crystal, space group, case, observed, theory, volume [A^3/atom]
rhombohedral Li2NbAsO6, R3, -, -, DFT (LDA), 9.9
orthorhombic Zr2TiVSi4, Pmm2, -, -, AM05, 15.8
tetragonal ordered PbS0.5Se0.5, P4/mmm, (001) in-plane biaxial strain of -2.4%, -, DFT-PBEsol, 25.8
trigonal Ga2AlN3, P3m1, (0001) in-plane biaxial strain of +1%, -, DFT-PBE, 11.6
trigonal CdHgZnTe3, P3m1, -, -, PBEsol+D3(BJ), 30.8
trigonal ordered In0.25Ga0.75Se0.75S0.25, P3m1, uniaxial [1-100] strain of +1.5%, -, PET-MAD-S 1.6+D3(BJ) (machine-learned potential), 24.9
cubic Pt2Hg2O7, Fd-3m, -, -, PET-OMAD-S (machine-learned potential), 11.9
monoclinic Pt3PdGe2Si2, Pm, (010) in-plane biaxial strain of -0.75%, -, DFT-r2SCAN, 15.6
Cd4S3Se, R-3m, at 1.5 GPa, -, PET-OMAD-S (machine-learned potential), 20.0
monoclinic ordered Mg0.25Cd0.75Te, Cm, (010) in-plane biaxial strain of +2.4%, -, DFT (LDA), 34.3
GeSi3O8, C2, -, -, DFT (LDA), 13.7
monoclinic ordered InP0.375As0.625, Pm, "Pm ordering, 50% unlike pairs", -, MACE-MPA-0 (machine-learned potential), 28.4
Nb2O5, I4/mmm, -, Nb2O5 (C2/c): volume 11.91 Å³/atom (diffraction), DFT-PBEsol, 18.8
tetragonal WPt, P4/mmm, uniaxial [110] strain of -3%, -, PET-OMat-S (machine-learned potential), 15.5
Pt8GeSi3, P2/m, +0.5% biaxial strain in the (001) plane, -, DFT-PBEsol, 15.7
trigonal ordered Ga2.5Al0.5N2As, P3m1, -, -, DFT-r2SCAN, 14.8
rhombohedral VTaNb2N4, R-3m, -, -, MACE-MPA-0 (machine-learned potential), 10.5
hexagonal B3N2P, P63/mmc, -, -, DFT (LDA), 10.9
orthorhombic TiSn3O8, Immm, uniaxial [100] strain of -4.5%, -, rigid-ion Morse (force field), 11.3
ZrTi2N3, P-3m1, at 5 GPa, -, DFT-PBEsol, 10.0
gamma-Si3N4, Fd-3m, -0.5% biaxial strain in the (001) plane, unstrained Si3N4 (P63/m): volume 10.42 Å³/atom (diffraction), CHGNet 0.3.0 (machine-learned potential), 8.4
trigonal Sb2STe2, P3m1, -, -, PET-MAD-S 1.6+D3(BJ) (machine-learned potential), 29.6
tetragonal NaBiS2 (sodium bismuth disulfide), I41/amd, (001) in-plane biaxial strain of +2%, -, DFT-PBEsol, 23.7
tetragonal ordered Sn0.5Ge0.5Te, P4mm, -, -, rVV10, 31.9
zinc-blende ZnS, -, (001) in-plane biaxial strain of -1.5%, unstrained ZnS (F-43m): volume 19.84 Å³/atom (diffraction), Stillinger-Weber (force field), 19.5
InGa4AlSb6, Cm, +1.5% biaxial strain in the (001) plane, -, DFT-PBE, 31.7
Co20Al3B6, Fm-3m, -, -, DFT-PBE, 9.8
BVSi2, R3m, -, -, DFT-PBE, 12.5
tetragonal ordered Hf2TiSi0.5Ge0.5O8, P-4m2, -, -, DFT-r2SCAN, 11.6
monoclinic ordered MgGe0.5Si0.5N2, Pc, uniaxial [100] strain of -2%, -, DFT (LDA), 10.8
1T-hafnium(IV) selenide, -, (0001) in-plane biaxial strain of -3%, -, DFT (LDA), 22.2
Sn3SiO8, Cmmm, -, -, rigid-ion Morse (force field), 11.0